r2SCAN meta-GGA gives ZrVGe (space group I4/mmm) a largest atom-resolved magnetic moment of 1.26 μB, a net magnetization of 0.00 T, a Fermi-level spin polarization magnitude of 0.0 % and an energy of the lowest non-ferromagnetic order relative to the ferromagnetic state of -49 meV per magnetic atom.
r2SCAN+U predicts that MnLi2Br4 (space group Cmmm, orthorhombic) has a largest atom-resolved magnetic moment of 4.57 μB, a net magnetization of 0.00 T and an energy of the lowest non-ferromagnetic order relative to the ferromagnetic state of -1 meV per magnetic atom.
r2SCAN meta-GGA gives NiSeS (space group Pmn21, orthorhombic) a largest atom-resolved magnetic moment of 1.22 μB, a net magnetization of 0.00 T and an energy of the lowest non-ferromagnetic order relative to the ferromagnetic state of -136 meV per magnetic atom.
r2SCAN meta-GGA gives cubic perovskite BaMoO3 (space group Pm-3m) a largest atom-resolved magnetic moment of 0.82 μB, a net magnetization of 0.00 T and a Fermi-level spin polarization magnitude of 0.0 %.
r2SCAN+rVV10 predicts that Ti3RhH (space group P42/mmc) (remark: the magnetic order is undecided) has a largest atom-resolved magnetic moment of 0.38 μB, a net magnetization of 0.04 T, a Fermi-level spin polarization magnitude of 3 % and an energy of the lowest non-ferromagnetic order relative to the ferromagnetic state of 2 meV per magnetic atom.
In experiments on Cr2Se3 (R-3), the ordered moment is 2.6 μB (for Cr, 6.5 K, quoted from the magnetic structure study of Adachi et al.). r2SCAN meta-GGA predicts that rhombohedral chromium sesquiselenide has a largest atom-resolved magnetic moment of 3.03 μB, a net magnetization of 0.68 T, a Fermi-level spin polarization magnitude of 100 % and an energy of the lowest non-ferromagnetic order relative to the ferromagnetic state of 14.8 meV per magnetic atom.
r2SCAN meta-GGA gives Ti11Li4B6O12 (space group P321, trigonal) (remark: the magnetic order is undecided) a largest atom-resolved magnetic moment of 0.27 μB, a net magnetization of 0.01 T and a Fermi-level spin polarization magnitude of 74 %.
r2SCAN+rVV10 predicts that V2AgO6 (space group P-1, triclinic) has a largest atom-resolved magnetic moment of 0.37 μB, a net magnetization of 0.00 T and an energy of the lowest non-ferromagnetic order relative to the ferromagnetic state of -48.7 meV per magnetic atom.
r2SCAN meta-GGA predicts that CaLu2Co2 (space group R-3m) has a largest atom-resolved magnetic moment of 1.53 μB, a net magnetization of 0.00 T, a Fermi-level spin polarization magnitude of 0.0 % and an energy of the lowest non-ferromagnetic order relative to the ferromagnetic state of -26.7 meV per magnetic atom.
In the lab, Fe3GaTe2 (P63/mmc) shows an ordered moment of 1.76 μB (for Fe, 2 K, saturation magnetisation) and a saturation moment per atom of 0.8403 μB (single crystal, 3 K, vibrating sample magnetometry). r2SCAN+rVV10 gives Fe3GaTe2 (space group P63/mmc) (remark: the magnetic order is undecided) a largest atom-resolved magnetic moment of 2.80 μB, a net magnetization of 0.71 T, a Fermi-level spin polarization magnitude of 16 % and an energy of the lowest non-ferromagnetic order relative to the ferromagnetic state of 3 meV per magnetic atom.
r2SCAN meta-GGA gives IrFeV6 (space group Pm-3, cubic) a largest atom-resolved magnetic moment of 1.97 μB, a net magnetization of 0.00 T, a Fermi-level spin polarization magnitude of 0.0 % and an energy of the lowest non-ferromagnetic order relative to the ferromagnetic state of -70 meV per magnetic atom.
r2SCAN meta-GGA gives barium iron tantalate (Ba2FeTaO6) (space group Fm-3m, cubic) a largest atom-resolved magnetic moment of 3.96 μB, a net magnetization of 0.00 T and an energy of the lowest non-ferromagnetic order relative to the ferromagnetic state of -29 meV per magnetic atom.
r2SCAN meta-GGA predicts that MnLiSb (space group P4/nmm, tetragonal) has a largest atom-resolved magnetic moment of 4.24 μB, a net magnetization of 0.00 T and an energy of the lowest non-ferromagnetic order relative to the ferromagnetic state of -294 meV per magnetic atom.
r2SCAN+rVV10 gives gamma-chromium(III) oxyhydroxide (space group Cmc21, orthorhombic) a largest atom-resolved magnetic moment of 2.41 μB, a net magnetization of 0.00 T and an energy of the lowest non-ferromagnetic order relative to the ferromagnetic state of -8 meV per magnetic atom.
Measurements on FeO(OH) (Pnma) find an ordered moment of 3.8 μB (goethite, for Fe) and a saturation magnetisation of 0.0025 T (goethite, weak parasitic ferromagnetism, approximate). r2SCAN meta-GGA predicts that goethite (iron(III) oxide-hydroxide) has a largest atom-resolved magnetic moment of 3.76 μB, a net magnetization of 0.00 T and an energy of the lowest non-ferromagnetic order relative to the ferromagnetic state of -257 meV per magnetic atom.
r2SCAN+rVV10 predicts that Ti3Te4 (space group C2/m, monoclinic) (remark: the magnetic order is undecided) has a largest atom-resolved magnetic moment of 1.06 μB, a net magnetization of 0.02 T and a Fermi-level spin polarization magnitude of 28 %.
r2SCAN meta-GGA gives CrSeCl (space group Pmmn) (remark: the magnetic order is undecided) a largest atom-resolved magnetic moment of 2.84 μB, a net magnetization of 0.52 T and an energy of the lowest non-ferromagnetic order relative to the ferromagnetic state of 0.0 meV per magnetic atom.
r2SCAN meta-GGA gives FeVLaB6 (space group Imm2, orthorhombic) a largest atom-resolved magnetic moment of 1.78 μB, a net magnetization of 0.24 T, a Fermi-level spin polarization magnitude of 29 % and an energy of the lowest non-ferromagnetic order relative to the ferromagnetic state of 15.3 meV per magnetic atom.
r2SCAN+U gives TlMnIO6 (space group P312) a largest atom-resolved magnetic moment of 2.63 μB, a net magnetization of 0.00 T and an energy of the lowest non-ferromagnetic order relative to the ferromagnetic state of -2 meV per magnetic atom.
r2SCAN meta-GGA predicts that Pd4Eu3La (space group Im-3m, cubic) has a largest atom-resolved magnetic moment of 6.79 μB, a net magnetization of 1.30 T, a Fermi-level spin polarization magnitude of 54 % and an energy of the lowest non-ferromagnetic order relative to the ferromagnetic state of 7 meV per magnetic atom.
r2SCAN meta-GGA predicts that Al11Mn2W2 (space group P-1, triclinic) has a largest atom-resolved magnetic moment of 1.45 μB, a net magnetization of 0.00 T, a Fermi-level spin polarization magnitude of 0.0 % and an energy of the lowest non-ferromagnetic order relative to the ferromagnetic state of -34 meV per magnetic atom.
r2SCAN+rVV10 gives Mn4Ca2As3P (space group P4mm, tetragonal) a largest atom-resolved magnetic moment of 3.76 μB, a net magnetization of 0.00 T and an energy of the lowest non-ferromagnetic order relative to the ferromagnetic state of -371 meV per magnetic atom.
DFT (PBEsol) gives Cr3GeC (space group Cmcm, orthorhombic) a largest atom-resolved magnetic moment of 0.84 μB, a net magnetization of 0.00 T, a Fermi-level spin polarization magnitude of 0.0 % and an energy of the lowest non-ferromagnetic order relative to the ferromagnetic state of -13 meV per magnetic atom.
r2SCAN meta-GGA gives SnCo3MnV (space group P3m1, trigonal) a largest atom-resolved magnetic moment of 3.43 μB, a net magnetization of 1.06 T, a Fermi-level spin polarization magnitude of 100 % and an energy of the lowest non-ferromagnetic order relative to the ferromagnetic state of 55 meV per magnetic atom.
r2SCAN+U gives K2AgFeF6 (space group Fm-3m) a largest atom-resolved magnetic moment of 4.05 μB, a net magnetization of 0.00 T and an energy of the lowest non-ferromagnetic order relative to the ferromagnetic state of -8 meV per magnetic atom.
r2SCAN+U predicts that orthorhombic perovskite sodium trifluoromanganate has a largest atom-resolved magnetic moment of 4.25 μB, a net magnetization of 0.00 T and an energy of the lowest non-ferromagnetic order relative to the ferromagnetic state of -22 meV per magnetic atom.
r2SCAN meta-GGA gives AlTi3S6 (space group C2/m) a largest atom-resolved magnetic moment of 0.70 μB, a net magnetization of 0.00 T, a Fermi-level spin polarization magnitude of 0.0 % and an energy of the lowest non-ferromagnetic order relative to the ferromagnetic state of -15 meV per magnetic atom.
r2SCAN+rVV10 predicts that BiBa2 (space group I4/mmm, tetragonal) has a largest atom-resolved magnetic moment of 0.08 μB, a net magnetization of 0.07 T and a Fermi-level spin polarization magnitude of 44 %.
r2SCAN meta-GGA gives B2 TaRu (space group Pm-3m) (remark: the magnetic order is undecided) a largest atom-resolved magnetic moment of 0.51 μB, a net magnetization of 0.20 T, a Fermi-level spin polarization magnitude of 59 % and an energy of the lowest non-ferromagnetic order relative to the ferromagnetic state of 4 meV per magnetic atom.
r2SCAN+U predicts that AlCo2LiO4 (space group Cmmm, orthorhombic) has a largest atom-resolved magnetic moment of 2.56 μB, a net magnetization of 0.00 T and an energy of the lowest non-ferromagnetic order relative to the ferromagnetic state of -97 meV per magnetic atom.
r2SCAN meta-GGA gives iron tetranitride (FeN4) (space group P4/mmm, tetragonal) a largest atom-resolved magnetic moment of 0.47 μB, a net magnetization of 0.00 T, a Fermi-level spin polarization magnitude of 0.0 % and an energy of the lowest non-ferromagnetic order relative to the ferromagnetic state of -21 meV per magnetic atom.
r2SCAN+rVV10 gives Mn2SbI (space group R-3m, rhombohedral) a largest atom-resolved magnetic moment of 4.30 μB, a net magnetization of 0.00 T and an energy of the lowest non-ferromagnetic order relative to the ferromagnetic state of -101 meV per magnetic atom.